Q: What does r2SCAN give for NaGeB3 (R-3m, No. 166)?
A: The formation energy is -0.1 eV per atom.

Task: estimate the HSE06 result for GaTlS2 (I4/mcm, No. 140).
Answer: theoretical band-gap energy 1.2 eV
Experiment gives GaTlS2 (monoclinic layered, C2/c) a band gap of 2.55 eV (10 K).

Q: What does r2SCAN give for Fe2Rb6Ge5As7 (Cm, No. 8)?
A: The volume is 28 Å3/atom.

Task: estimate the HSE06 result for Cu4AgLuS4 (Pc, No. 7).
Answer: formation energy -0.7 eV per atom

Q: What does r2SCAN give for BeLi2H4 (F-43m, No. 216)?
A: The formation energy is -0.1 eV per atom.

Task: estimate the r2SCAN result for Mn2SrSb2 (P-3m1, No. 164).
Answer: largest atomic magnetic moment 4.26 Bohr magnetons, volume magnetization μ0M 0.00 T and E(lowest non-FM order) − E(FM) -220.1 meV per magnetic atom

Q: What does r2SCAN+rVV10 (on a learned potential's structures, which DFT didn't relax again where its forces were small, with any size correction from that potential's own relaxations) give for TbTlF6 (Amm2, No. 38) (ion: F, by: vacancy, directions: 1)?
A: The Em(V_F) is 0.20 eV.

Q: What does r2SCAN+U give for CrCoRbF6 (F-43m, No. 216)?
A: The theoretical band-gap energy is 3.5 eV.

Q: What does r2SCAN give for Be2Gd2O5 (C2/c, No. 15)?
A: The density is 7.26 g/cm^3, the formation energy with respect to competing phases is 55 meV/atom and the cohesive energy is 6.65 eV per atom.

Task: estimate the PBE with spin-orbit coupling in second variation result for TcK2Cl6 (P-3m1, No. 164).
Answer: magneto-crystalline anisotropy coefficient K within GGA-PBE 0.02 MJ/m³, magnetocrystalline anisotropy energy per magnetic atom (PBE) 0.035 meV and orbital moment at the site with the largest magnetic moment (PBE) -0.035 Bohr magnetons

Q: What does PBEsol+DMFT at 600 K give for Na2CoS2 (Ibam) (double counting: following, kelvin: 600)?
A: The share of the density of states projected onto magnetic ions at the poorer edge of that gap is 59 %.

Task: estimate the r2SCAN result for GaFeMnGe2 (P3m1, No. 156).
Answer: elastic shear modulus 42 GPa and Young's modulus E 109 GPa

Task: estimate the r2SCAN result for Ag2Na (Fd-3m, No. 227).
Answer: elastic shear modulus 22 GPa and Young's modulus E 59 GPa

Task: estimate the r2SCAN result for UPtAs (P-3m1).
Answer: formation energy -1.0 eV per atom

Q: What does r2SCAN give for VMnGe2 (P21)?
A: The formation energy is -0.2 eV per atom.

Q: What does r2SCAN give for MnO2 (Pbcn, No. 60)?
A: The density is 5.32 g/cm^3, the formation energy with respect to competing phases is 15 meV/atom and the cohesive energy is 4.96 eV per atom.
Measurements on MnO2 (phase not stated) find a cohesive energy of 1299.1 kJ/mol, or 4.4881 eV per atom (298 K). Measurements on MnO2 (pyrolusite, P42/mnm) find a density of 5 g/cm³.

Task: estimate the r2SCAN result for NiBa3S5 (P6_3/m, No. 176).
Answer: magnetic moment 0.0 μB/atom

Task: estimate the r2SCAN result for Ti2SrO2F4 (I4/mmm, No. 139) (remark: the magnetic order is undecided).
Answer: magnetic moment 0.1 μB/atom

Task: estimate the HSEsol result for MgAl2Se4 (P-3m1).
Answer: volume 23 Å3/atom

Q: What does r2SCAN+U give for CrNa2F4 (P2_1/c, No. 14)?
A: The volume is 13 Å3/atom.
Experiment gives it a volume of 12.92 Å³/atom (diffraction).

Q: What does PBE give for CuPd2La (Cmcm, No. 63)?
A: The bulk modulus K is 95 GPa.

Task: estimate the r2SCAN result for PdHgRb2F6 (P4/mbm, No. 127).
Answer: theoretical direct gap Eg^dir 1.86 eV

Task: estimate the r2SCAN+rVV10 result for GaAgCl6 (P2/c, No. 13).
Answer: largest atomic magnetic moment 0.58 Bohr magnetons, volume magnetization μ0M 0.00 T and E(lowest non-FM order) − E(FM) -21 meV per magnetic atom

Task: estimate the r2SCAN result for V6Ti5Li4S24 (R-3, No. 148).
Answer: density 3.06 g/cm^3, formation energy with respect to competing phases 45 meV/atom, cohesive energy 4.56 eV per atom and DOS(EF) 0.38 per eV per atom